First-principles data

| Crystal | Space group | Case | Functional | Remark | Result | expt. |
|---|---|---|---|---|---|---|
| NbMo4Co | F-43m | lattice fixed to that of NbFe4Co | DFT (PBEsol) | - | compression modulus 637 GPa | - |
| antifluorite dirubidium oxide | Fm-3m | pressurized to 1.5 GPa | HSE06 hybrid DFT | - | calculated minimum direct energy gap 3.575 eV | - |
| Zr2BiN | P63/mmc | - | r2SCAN meta-GGA | - | ΔHf -1.10 eV per atom | - |
| Mn2FePtPd2 | P4mm | uniaxial strain ε = +1.5% along [110] | DFT (PBEsol) | not the ground state | R(589 nm) 54.97 %; 589 nm refractive index 2.825; extinction coefficient κ (λ = 589 nm) 3.235; 193 nm refractive index 1.041; extinction coefficient κ (λ = 193 nm) 1.748 | - |
| Pt6CuSb | I4/mmm | - | r2SCAN meta-GGA | - | calculated electronic band gap 0.00 eV | - |
| CaCoRuGe2 | I-4m2 | +2.4% strain along the [001] axis, no transverse cell relaxation | DFT (PBEsol) | - | DOS within ~0.2 eV of EF 0.620 states/eV per atom; energy difference ΔE with respect to the unstrained lattice 4.500 meV per atom; tension-positive uniaxial stress 3.581 GPa | - |
| As2S2Se | R-3m | on the lattice of Sc2S2Se | rev-vdW-DF2 | - | harmonic mean of the directional hole effective masses 0.465 mₑ; Hill-averaged shear modulus GH 23.49 GPa; Hill-averaged Young's modulus 56.15 GPa; c11 99.27 GPa; c12 25.50 GPa | - |
| Pd4Ag5 | Immm | - | r2SCAN meta-GGA | - | d_max from Ag to its first coordination shell 2.889 Å | - |
| RbNaPb2P2 | P3m1 | - | PET-OMat-S (machine-learned potential) | - | compression modulus 21 GPa | - |
| SrTi3O7 | P21/m | uniaxial strain ε = +1% along [100] | rigid-ion Morse (force field) | - | atomic volume 12.7 A^3/atom | - |
| TiWO5 | Amm2 | -3% isotropic strain within the (010) plane | SevenNet-l3i5 (machine-learned potential) | - | energy difference ΔE with respect to the unstrained lattice 37.07 meV per atom; average in-plane stress (σxx + σyy)/2 (tensile > 0) -15.47 GPa | - |
| Ti2Sn | P63/mmc | - | r²SCAN+rVV10 | - | atomic volume 18.0 A^3/atom | volume = 17.81 Å³/atom (diffraction) |
| BaPbTe2 | P4/mmm | - | HSE06 hybrid DFT | - | calculated minimum direct energy gap 1.711 eV | - |
| Zr4GaSiC2 | P-6m2 | -1.2% isotropic strain within the (10-10) plane | r2SCAN meta-GGA | - | lattice parameter c 13.65 Å; calculated density 6.182 g/cm³; average nearest-neighbor distance 2.437 Å; shortest Zr–X distance (X in the first shell) 2.286 Å; d_max from Zr to its first coordination shell 2.325 Å; lattice strain perpendicular to the (10-10) planes 0.758 % | - |
| Pb3CdTe4 | P-43m | - | SevenNet-l3i5 (machine-learned potential) | - | atomic volume 45.8 A^3/atom | - |
| Pb6Se5S | P-62m | - | HSE06 hybrid DFT | - | calculated electronic band gap 0.21 eV | - |
| AlB2-type magnesium diboride | - | - | HSE06 hybrid DFT | - | DOS within ~0.2 eV of EF 0.184 states/eV per atom; mean magnitude of the group velocity on the Fermi surface 9.892 10⁵ m/s | - |
| Co2NiGe3 | P4/mmm | - | TM | doubtful: it includes the strain energy of another functional's geometry | ΔHf -0.18 eV per atom | - |
| BaInVF6 | P312 | - | PBEsol+DMFT | - | highest long-lived on-site d-electron moment in the paramagnetic (PM) phase 1.970 μ_B; largest instantaneous d-shell moment m_inst 2.083 μ_B | - |
| Rb4MoS4 | P-43m | sheared by +3.6% between the [110] and [001] axes | HSE06@PBE | - | magnetic moment 0.22 μB per atom | - |
| SrNiPdAlSi | Pma2 | - | HSE06 hybrid DFT | - | DOS within ~0.4 eV of EF 0.496 states/eV per atom | - |
| KIrTe2 | P-3m1 | - | HSE06 hybrid DFT | - | calculated density 7.193 g/cm³; average nearest-neighbor distance 2.892 Å; length of lattice vector a 4.092 Å; lattice parameter c 7.746 Å; average distance from the Te site to its 3 nearest neighbors 2.685 Å | - |
| LiSb3O8 | C2/m | - | SCAN | doubtful | harmonic mean of the directional hole effective masses 1.708 mₑ | - |
| TaW7 | P4/mmm | ε_biax = +2% in the (100) plane, all other strains zero | r2SCAN meta-GGA | - | DOS within ~0.2 eV of EF 0.340 states/eV per atom; energy difference ΔE with respect to the unstrained lattice 26.80 meV per atom; average in-plane stress (σxx + σyy)/2 (tensile > 0) 12.70 GPa | - |